- SrMgZnF6 (P312), -0.5% (0001) biaxial strain: r2SCAN strain-induced change in total energy 0.412 meV per atom, mean in-plane stress σ_∥ (positive = tensile) -0.551 GPa
- CdTiO3 (Pnma), +1.6% uniaxial deformation along [001]: evGW0@r2SCAN calculated band gap 3.9 eV [experiment: unstrained CdTiO3 (Pnma): band gap 2.8 eV (powder, diffuse reflectance)]
- YFeNi4 (F-43m): PET-OMat-S (machine-learned potential) longitudinal sound velocity v_l (polycrystalline) 5.019 km/s, aggregate shear-wave velocity V_S 2.402 km/s, Debye temperature from elastic constants 337.4 K
- Al4N2PAs (R3m), +3.6% (11-20) biaxial strain: r2SCAN calculated band gap 0.0 eV
- Mg2Hg2STe3 (P3m1): HSE06 formation energy from the elements -0.7 eV per atom
- C4H12F4O2S2Ge2 (P-1), at 4.5 gigapascals: rVV10 calculated band gap 3.9 eV
- Al5InP2As4 (P3m1), -1% uniaxial strain along [1-100]: TM average electron effective mass 0.33 m0
- BaSrCo4O8 (P-31m): r2SCAN (remark: not the ground state) largest on-site spin moment 2.960 μB
- SrZnO2 (R-3m), -2% (10-10) biaxial strain: r2SCAN mean atomic volume 19 Å³ per atom [experiment: unstrained SrZnO2 (Pnma): volume 13.90 Å³/atom (diffraction)]
- NbMo3SSe7 (P3m1), (0001) biaxial strain, ε_∥ = +1.6%, ε_⊥ = 0: r2SCAN+rVV10 density of states N(E) averaged over approximately E_F ± 0.4 eV 0.219 states/eV per atom, strain-induced change in total energy 7.355 meV per atom, mean in-plane stress σ_∥ (positive = tensile) 3.460 GPa
- MgLaNi2Ga2 (P-3m1), +0.8% biaxial strain in the (0001) plane: r2SCAN calculated band gap 0.0 eV
- PtNO2F6 (Cmmm), +1.6% uniaxial strain along [010], other dimensions held: r2SCAN+D3(BJ) density of states N(E) averaged over approximately E_F ± 0.2 eV 0.550 states/eV per atom, spin polarization around the Fermi energy -94.41 %, largest on-site spin moment 0.481 μB, strain-induced change in total energy -0.095 meV per atom, uniaxial tensile stress (negative in compression) 0.831 GPa